DFT results

O$_{6}$Rh$_{2}$Te [P4$_{2}$/mnm, no. 136] | r2SCAN meta-GGA | formation energy per atom -0.99 eV/atom
O$_{8}$SeTe$_{3}$ [P$\bar{1}$, no. 2] | derived from HSE06+D3, and from the Bethe-Salpeter equation (on r2SCAN's bands, from G0W0's gap), with any spin-orbit correction | E$_{opt}$ (lowest bright exciton, with any SOC correction) 4.05 eV
C$_{3}$Nb$_{4}$O$_{2}$ [R$\bar{3}$m, no. 166] | linear response in r2SCAN | electron-phonon coupling constant λ 1.66
Co$_{2}$GeTeZr$_{2}$ [R3m, no. 160] | r2SCAN meta-GGA | formation energy per atom -0.71 eV/atom
As$_{4}$Si$_{11}$ [C2/m, no. 12] | HSE06 hybrid DFT | calculated E$_{g}$ 0.92 eV
TaNbRe2 [Fm-3m] | r2SCAN meta-GGA | formation energy per atom -0.43 eV/atom
In$_{2}$Zr [I4$_{1}$/amd, no. 141] | r2SCAN+rVV10 | formation energy per atom -0.42 eV/atom; vs measured: formation enthalpy -114.6 kJ/mol (298 K, drop solution calorimetry in liquid aluminium)
F$_{8}$Mg$_{3}$Na$_{2}$ [C2/m, no. 12] | r2SCAN+rVV10 | formation energy per atom -3.57 eV/atom
AlMnO$_{5}$Tl [Pbam, no. 55] | r2SCAN+U | total magnetic moment per atom 0.00 Bohr magnetons per atom
Cs$_{2}$LiPd$_{3}$RhTe$_{6}$ [R$\bar{3}$m, no. 166] | r2SCAN+rVV10 | calculated E$_{g}$ 0.90 eV
Nb$_{2}$Zr [P$\bar{3}$m1, no. 164] | r2SCAN+D4 | formation energy per atom 0.07 eV/atom
AuCl$_{6}$Ge$_{2}$Rb [Pa$\bar{3}$, no. 205] | r2SCAN meta-GGA | formation energy per atom -1.16 eV/atom
OsSb3 [Im-3] | DFT (PBEsol) | shear modulus 34 GPa | E 92 GPa
GeO$_{6}$W$_{2}$ [P4$_{2}$/mnm, no. 136] | r2SCAN+U | density 9.15 g/cm3 | energy above the convex hull of competing phases 14 meV atom⁻¹
BeCN$_{2}$ [Cc, no. 9] | rev-vdW-DF2 | density 2.23 g/cm3 | energy above the convex hull of competing phases 25 meV atom⁻¹
KCrF3 [Pnma] | HSE06 hybrid DFT | volume per atom 15.0 Å^3/atom; vs measured: KCrF3 (I4/mcm): volume 14.69 Å³/atom (diffraction)